C3O6N8 (P21212): calculated and measured properties

Volume: calculated: r2SCAN+rVV10 11.84 Å³/atom; r2SCAN+D4 12.21 Å³/atom | experiment: 12.33 Å³/atom (130 K, diffraction)